Cs2Rb2NBr in Pm, on the lattice of Cs2Rb2NCl by DFT-LDA (remark: doubtful) => N(E) within ~0.4 eV of EF 0.198 states/eV per atom
ordered AlP0.5Sb0.5 in P-4m2 by MACE-MPA-0+D3(BJ) (machine-learned potential) => formation energy -0.3 eV/atom
VSSe, sheet, +1% in-plane biaxial strain by BLYP => wavenumber of the lowest-lying optical phonon at the Brillouin zone centre (negative if imaginary) 132.5 cm-1
GaAlNP in Pmm2, +1% [100] uniaxial strain by DFT (PBE) => volume per atom 16 Å3/atom
lithium iron niobium oxide LiFeNb2O6 in Pmm2, pressurized to 8 GPa by HSE06 hybrid DFT => net magnetic moment μ 0.3 μ_B/atom
Mg2SnZnO4 in I4mm by DFT (PBEsol) => electron effective mass m* 0.31 m0
BiRuO3 in R3c by DFT (PBEsol) => a-axis length 5.735 Å, lattice constant c 12.41 Å, calculated density 10.09 g cm⁻³, avg. NN distance rNN 2.098 Å
platinum palladium germanide PtPdGe2 in Pmn2_1, pressurized to 5 GPa by DFT (PBE) => distance from Pd to its farthest first-shell neighbor 2.980 Å, dilatation ΔV/V -3.355 %
AsSbSTe2, sheet by HSE06 hybrid DFT => calculated direct band gap 1.481 eV
ordered W0.25Mo0.75S2 in P-6m2 by GFN1-xTB (tight binding) (remark: doubtful: it relaxed to a cell whose proportions differ from the given one's by over 8%) => harmonic average of the effective mass of holes over crystal directions 0.862 m0, isotropic shear modulus μ (Hill approximation) 27.12 GPa, E_Hill 70.03 GPa, single-crystal elastic constant C11 163.0 GPa, single-crystal elastic constant C12 41.63 GPa
ordered W0.75Mo0.25C in Imm2 by optB88-vdW => N(E) within ~0.2 eV of EF 0.158 states/eV per atom
cadmium chloride CdCl2 in P-3m1 by SevenNet-l3i5+D3(BJ) (machine-learned potential) => formation energy -1.2 eV/atom [expt.: CdCl2 (R-3m): formation enthalpy = -93 kcal/mol (291 K)]
cadmium mercury zinc telluride Cd2HgZn3Te6 in P3m1, P3m1 ordering, 10% unlike pairs by DFT (PBEsol) => energy relative to the P3m1 ordering with 20% unlike pairs -0.299 meV atom⁻¹
Y2Ti2O5S2 in I4/mmm, pressurized to 8 GPa by PET-MAD-S 1.6+D3(BJ) (machine-learned potential) => volume per atom 14 Å3/atom
BaReSbBi in I4/mmm by MACE-MPA-0 (machine-learned potential) => wavenumber of the lowest-lying optical phonon at the Brillouin zone centre (negative if imaginary) -98.91 cm-1
ordered Ga1.5Al0.5O3 in R3, (0001) in-plane biaxial strain of +1.5% by DFT (PBE) => calculated direct band gap 2.885 eV [expt.: Ga1.5Al0.5O3 (alloy, monoclinic beta, C2/m): band gap = 5.15 eV (film, XPS energy loss onset)]
MnSiO4 in Cmmm, +1% biaxial strain in the (001) plane, other dimensions held by DFT (PBE) => net magnetic moment μ 0.0 μ_B/atom
lonsdaleite Ge, ε = +2.4% along [11-20], all other strain components zero by DFT (PBE) => wavenumber of the lowest-lying optical phonon at the Brillouin zone centre (negative if imaginary) 52.00 cm-1
strontium cadmium fluoride Sr3CdF8 in Pm-3m by DFT (PBE) => formation energy -3.5 eV/atom
lanthanum lead tin oxide La2PbSnO6 in R-3, +2.4% [11-20] uniaxial strain by mBJ => calculated band gap 3.4 eV
indium aluminum nitride InAl2N3 in Cc, (001) in-plane biaxial strain of -2.25% by DFT (PBEsol) => a-axis length 9.519 Å, unit-cell edge length b 5.512 Å, lattice constant c 6.130 Å, calculated density 5.049 g cm⁻³, avg. NN distance rNN 1.905 Å, d_min(In–first shell) 2.109 Å
GeSi2O6 in C222 by SevenNet-0 (machine-learned potential) => volume per atom 15 Å3/atom
L12 Ni3Ge by DFT-LDA => formation energy -0.4 eV/atom [expt.: formation enthalpy = -117 kJ/mol]
CrFe2Ni intermetallic in P4mm by DFT (PBEsol) => net magnetic moment μ 1.1 μ_B/atom
Au2SnTe3 in Imm2 by DFT (PBEsol) => volume per atom 32 Å3/atom
MgZr2N3Br in P4/mmm, in the unit cell of MgZr2N3I by optB86b-vdW => N(E) within ~0.2 eV of EF 0.256 states/eV per atom
MnFePd3Ni3 intermetallic in Amm2 by optB88-vdW => N(E) within ~0.2 eV of EF 0.672 states/eV per atom, spin polarization P close to the Fermi level -48.25 %, largest single-site spin moment (m_max) 3.496 Bohr magnetons
MgPr2Ni9 intermetallic in R3m by DFT (PBE) => a-axis length 4.986 Å, lattice constant c 24.15 Å
Ba2ZrMoO6 in Fm-3m by r2SCAN meta-GGA (remark: doubtful) => largest single-site spin moment (m_max) 1.003 Bohr magnetons
fluorite-type CoSi2 in Fm-3m by DFT (PBEsol) => single-crystal elastic constant C44 93.64 GPa [expt.: C44 = 84 GPa (single crystal, 298 K, ultrasonic)]
indium lithium oxide InLi3O2 in Cmce by DFT-LDA => volume per atom 13 Å3/atom
indium gallium aluminum nitride In3Ga2AlN6 in Cm by PET-MAD-S 1.6 (machine-learned potential) => formation energy -0.5 eV/atom